In experiments on unstrained O2Si (P6222), the volume is 13.23 Å³/atom (diffraction).
Q: What does non-SCC DFTB (tight binding) give for O2Si [P6222] (+2.4% biaxial strain in the (10-10) plane)?
A: The volume is 13.3 Å³/atom.

Task: estimate the DFT-PBE result for AgCo [P-6m2].
Answer: density 9.471 g/cm³, mean distance to the nearest neighbour 2.714 Å, lattice constant a 2.714 Å, lattice constant c 4.584 Å and mean distance from the Ag site to its 12 nearest neighbours 2.745 Å

Task: estimate the DFT-PBE result for Al2BiLaO6 [P4/mmm] (remark: doubtful).
Answer: hole mass (harmonic mean over directions) 1.253 m_e

Task: estimate the DFT-PBE result for GaAlN2 [R3m] (+1% biaxial strain in the (0001) plane).
Answer: hole mass (harmonic mean over directions) 0.589 m_e, energy relative to the unstrained cell 2.952 meV/atom and mean in-plane stress, positive in tension 4.281 GPa

Task: estimate the DFT-PBEsol result for a two-dimensional crystal of Cl2InTe2Y (+2.4% biaxial strain in its plane).
Answer: electron effective mass 0.77 m_e

Measurements on unstrained Ir2ZnB2 (I4/mmm) find a volume of 11.08 Å³/atom (diffraction).
Task: estimate the DFT-PBE result for Ir2ZnB2 [I4/mmm] (-1.2% biaxial strain in the (001) plane).
Answer: volume 11.2 Å³/atom

Measurements on Fe (Im-3m) find a volume of 11.78 Å³/atom (298 K, diffraction).
Task: estimate the DFT-PBE result for Fe [I4/mmm].
Answer: volume 10.8 Å³/atom

Task: estimate the AM05 result for ClK3Mo2O7 [P63/mmc].
Answer: hole mass (harmonic mean over directions) 8.890 m_e

Task: estimate the SevenNet-l3i5 (machine-learned potential) result for AgMg2Sn2 [I41/amd] (+2.25% biaxial strain in the (100) plane).
Answer: energy relative to the unstrained cell 3.588 meV/atom and mean in-plane stress, positive in tension 1.053 GPa

When unstrained ZnO (P63mc) is measured, the volume is 11.80 Å³/atom (diffraction).
Q: What does DFT (LDA) give for ZnO [F-43m] (-4.5% biaxial strain in the (110) plane)?
A: The volume is 10.9 Å³/atom.

Task: estimate the DFT-r2SCAN result for NiPd2PtSi4 [Pm].
Answer: density of states within about 0.4 eV of the Fermi level 0.264 states/eV per atom

Task: estimate the DFT-PBE result for ordered Sn0.5Si0.5O2 [P63] (-1% biaxial strain in the (0001) plane).
Answer: lattice constant a 5.331 Å, lattice constant c 9.492 Å, density 2.997 g/cm³, mean distance to the nearest neighbour 1.688 Å, shortest distance from O to its first shell of neighbours 1.626 Å and longest distance from O to its first shell of neighbours 1.649 Å

Task: estimate the DFT-PBE result for Cd2Te3Zn [Cm].
Answer: computed smallest direct gap 0.598 eV

In experiments on unstrained GeMnPd2 (Fm-3m), the saturation moment per atom is 0.8 μB.
Task: estimate the DFT-PBEsol result for Heusler GeMnPd2 [Fm-3m] (+1.5% biaxial strain in the (001) plane).
Answer: magnetic moment 1.02 μB/atom

Q: What does PET-OMat-S (machine-learned potential) give for TiHfNbN3 [P3m1]?
A: The bulk modulus is 264 GPa.

Task: estimate the DFT (LDA) result for N3NbTa5 [Cm] (+1% biaxial strain in the (001) plane).
Answer: density of states within about 0.2 eV of the Fermi level 0.357 states/eV per atom, energy relative to the unstrained cell 3.923 meV/atom and mean in-plane stress, positive in tension 4.686 GPa

Task: estimate the DFT-HSE06 result for CaO8Sc2Si2 [P-3c1].
Answer: computed smallest direct gap 6.355 eV

Task: estimate the DFT-PBEsol result for ordered W0.5Mo0.5O3 [P4/mmm] (at 5 GPa).
Answer: change in volume -2.012 %

Task: estimate the DFT-PBE result for Ba2FeNbO6 [Amm2] (spins ferromagnetic).
Answer: lattice constant a 8.424 Å, lattice constant b 5.708 Å, lattice constant c 5.712 Å, density 6.280 g/cm³ and mean distance to the nearest neighbour 2.142 Å

Q: What does r2SCAN+D3(BJ) give for AlB3N4 [C2/m]?
A: The volume is 9.8 Å³/atom.

Q: What does PET-OMAD-S (machine-learned potential) give for CHf2Si [P4/mmm]?
A: The volume is 15.5 Å³/atom.

Measurements on Al2GaN3 (alloy, P63mc) find a band gap of 4.87 eV (film, optical transmittance and reflectance).
Q: What does DFT-HSE06 give for Al2GaN3 [P3m1] (P3m1 order with 33% unlike pairs)?
A: The computed band gap is 4.66 eV.

Task: estimate the DFT-r2SCAN result for NbO6Sr2Ti [P4/mmm].
Answer: formation energy -3.29 eV/atom

Q: What does rev-vdW-DF2 give for Cd2SSe3Sn2 [Pm] (at 2 GPa)?
A: The volume is 24.0 Å³/atom.

Q: What does DFT (LDA) give for MoO6Te [P4/mbm]?
A: The density is 5.258 g/cm³, the mean distance to the nearest neighbour is 1.885 Å, the lattice constant a is 5.178 Å, the lattice constant c is 7.527 Å and the mean distance from the Te site to its 5 nearest neighbours is 1.899 Å.

Task: estimate the DFT (LDA) result for CuMgO2 [R-3m].
Answer: density of states at the Fermi level 0.911 states/eV per atom, mean Fermi velocity 1.323 10⁵ m/s, spin polarisation near the Fermi level -99.99 % and largest spin moment on one atom 0.585 μB

Q: What does DFT-PBEsol give for Al3O6Sc [R3] (on the lattice of GaAl3O6)?
A: The computed band gap is 5.28 eV.

Task: estimate the rev-vdW-DF2 result for HfSSe [P3m1] (-3.6% biaxial strain in the (0001) plane, other dimensions held) (remark: without LO-TO splitting).
Answer: highest zone-center phonon 319 cm-1

Task: estimate the MACE-MPA-0 (machine-learned potential) result for CrMo2Sc [P2/m] (-2% biaxial strain in the (100) plane).
Answer: energy relative to the unstrained cell 9.491 meV/atom and mean in-plane stress, positive in tension -4.886 GPa

Task: estimate the SCAN result for N6NbTa5 [Cm] (at 20 GPa).
Answer: density of states within about 0.4 eV of the Fermi level 0.095 states/eV per atom

Q: What does DFT-PBE give for MgN2Sn [R3m]?
A: The volume is 14.4 Å³/atom.

Task: estimate the DFT-PBE result for GaAlNAs [R3m].
Answer: density of states within about 0.2 eV of the Fermi level 0.144 states/eV per atom and mean Fermi velocity 3.977 10⁵ m/s